{"formula": "Ba2In2O5", "sg": "C2/m", "xc": "GGA-PBEsol", "calculated smallest direct gap [eV]": 1.761, "experiment": "Ba2In2O5 (Ima2): optical gap = 2.94 eV (at an unstated temperature, by diffuse reflectance spectroscopy, on a polycrystal)"}
{"formula": "I2 S2 Zr1", "sg": "No. 12", "xc": "r2SCAN+D3(BJ)-ATM", "calculated smallest direct gap [eV]": 1.617}
{"formula": "rubidium strontium chloride (RbSrCl3)", "sg": "No. 62", "case": "(001) facet, 3.8 Å thick film", "xc": "HISS", "calculated smallest direct gap [eV]": 5.911}
{"formula": "hafnium tin selenide (Hf3SnSe8)", "sg": "No. 10", "case": "2D slab, 2 ML", "xc": "HSE06+D3", "calculated smallest direct gap [eV]": 0.985}
{"formula": "scandium indium gallium nitride (Sc2InGa2N5)", "sg": "No. 12", "xc": "HSE06 hybrid DFT", "calculated smallest direct gap [eV]": 3.248}
{"formula": "barium magnesium bismuth fluoride (BaMgBiF)", "sg": "No. 129", "case": "(100) facet, 7.0 Å thick film", "xc": "HSE06 hybrid DFT", "calculated smallest direct gap [eV]": 0.921, "experiment": "bulk BaMgBiF (LaOAgS-type (1111) tetragonal, P4/nmm): band gap = 0.9 eV (powder, diffuse reflectance)"}
{"formula": "aluminum antimonide (AlSb)", "sg": "No. 136", "case": "(110) facet, 13.3 Å thick film", "xc": "HSE06 hybrid DFT", "calculated smallest direct gap [eV]": 1.228, "experiment": "bulk AlSb (zincblende, F-43m): smallest direct gap = 2.22 eV (298 K, electroreflectance)"}
{"formula": "Mo2 Se1 Te3", "sg": "No. 12", "xc": "DFT-LDA", "calculated smallest direct gap [eV]": 0.971}
{"formula": "Al4 As4 In1 Sb1", "sg": "No. 160", "case": "(11-20) facet, 8.3 Å thick film", "xc": "GGA-PBEsol", "calculated smallest direct gap [eV]": 1.225}
{"formula": "intermetallic MgTiIrAl", "sg": "No. 216", "xc": "HSE12", "calculated smallest direct gap [eV]": 2.054}
{"formula": "Ge2 Se1 Te1", "sg": "No. 26", "case": "2D slab, 1 monolayer", "xc": "rev-vdW-DF2", "calculated smallest direct gap [eV]": 0.866}
{"formula": "tin germanide (SnGe3)", "sg": "No. 63", "case": "(001) facet, hydrogen-terminated film, 6.3 Å thick", "xc": "GGA-PBEsol", "calculated smallest direct gap [eV]": 1.383}
{"formula": "indium phosphide (InP)", "case": "film, in (100) orientation,, around 14 angstroms thick, outermost phosphorus swapped out for arsenic", "xc": "HISS", "calculated smallest direct gap [eV]": 1.878}
{"formula": "silver gallium sulfide (AgGaS2)", "sg": "No. 31", "xc": "HSE06 hybrid DFT", "calculated smallest direct gap [eV]": 0.869, "experiment": "AgGaS2 (chalcopyrite, I-42d): band gap = 2.7 eV (298 K)"}
{"formula": "Mg2Cd3S5", "sg": "I-4m2", "case": "(100) surface, 6.1 Å film", "xc": "SOGGA", "calculated smallest direct gap [eV]": 2.018}
{"formula": "Al2Si2O7", "case": "(010) film, about 12 Å thick (on the ordered crystal's own axes), with Ga for the outermost Al", "xc": "HSE06 hybrid DFT", "calculated smallest direct gap [eV]": 5.944}
{"formula": "F1 La1 O3 Se1", "sg": "No. 11", "case": "(001) facet, 6.7 Å thick film", "xc": "HISS", "calculated smallest direct gap [eV]": 6.696}
{"formula": "Al3 As2 P1", "sg": "No. 186", "case": "(10-10) facet, 10.3 Å thick film", "xc": "r2SCAN meta-GGA", "calculated smallest direct gap [eV]": 2.030}
{"formula": "B2S2O9", "sg": "C2", "case": "sheet, 3 layers", "xc": "HSE06+D3", "calculated smallest direct gap [eV]": 9.476}
{"formula": "Mg2 Pb3 S3 Se2", "sg": "No. 160", "case": "(11-20) facet, 8.1 Å thick film", "xc": "GGA-PBEsol", "remark": "doubtful: the cells may differ in a second way, such as a distortion that only some of them made, so their differences needn't come from the stated change", "calculated smallest direct gap [eV]": 1.704}
{"formula": "gallium aluminum nitride (GaAl2N3)", "sg": "No. 157", "case": "(10-10) facet, 4.7 Å thick film", "xc": "HSE06 hybrid DFT", "calculated smallest direct gap [eV]": 2.911, "experiment": "GaAl2N3 (alloy, P63mc): band gap = 4.87 eV (film, optical transmittance and reflectance)"}
{"formula": "LiCaBi", "sg": "Pnma", "case": "(100) surface, 7.7 Å film", "xc": "HSE12s", "calculated smallest direct gap [eV]": 0.939}
{"formula": "Pt1 S5 Se5 Sn4", "sg": "No. 8", "case": "2D slab, 1 monolayer", "xc": "HSE06+D3(BJ)", "calculated smallest direct gap [eV]": 1.804}
{"formula": "ruthenium selenide (RuSe2)", "sg": "No. 12", "xc": "r2SCAN+rVV10", "calculated smallest direct gap [eV]": 0.451}
{"formula": "lanthanum cobalt carbide (LaCoC2)", "sg": "No. 9", "case": "(010) facet, 8.1 Å thick film", "xc": "GGA-PBEsol", "remark": "doubtful: the gap is so narrow that the bands may be crossed or inverted", "calculated smallest direct gap [eV]": 0.249}
{"formula": "CaMgS2", "case": "(001) film, about 8 Å thick (on the ordered crystal's own axes), with Cd for the outermost Mg", "xc": "HISS", "calculated smallest direct gap [eV]": 3.887}
{"formula": "Ge6TeSe5", "sg": "Cm", "case": "(010) surface, 11.9 Å film", "xc": "PBE0@PBE", "calculated smallest direct gap [eV]": 2.084}
{"formula": "Br2 Cl4 Cs2 Te1", "sg": "No. 139", "case": "(100) facet, 15.1 Å thick film", "xc": "v2-sregTM", "calculated smallest direct gap [eV]": 2.718}
{"formula": "strontium lead telluride (SrPb2Te3)", "sg": "No. 164", "case": "(11-20) facet, 6.9 Å thick film", "xc": "sX-LDA", "calculated smallest direct gap [eV]": 0.720}
{"formula": "SrCuSb", "sg": "P63/mmc", "case": "(11-20) surface, 4.5 Å film", "xc": "HSE06 hybrid DFT", "calculated smallest direct gap [eV]": 1.732}
{"formula": "BeAg2I4", "sg": "I-42m", "xc": "HSE06 hybrid DFT", "calculated smallest direct gap [eV]": 3.593}
{"formula": "orthorhombic TlBr", "xc": "r2SCAN+rVV10", "calculated smallest direct gap [eV]": 2.398, "experiment": "TlBr (CsCl structure, Pm-3m): smallest direct gap = 3.02 eV (4.2 K, X6+ to X6-)"}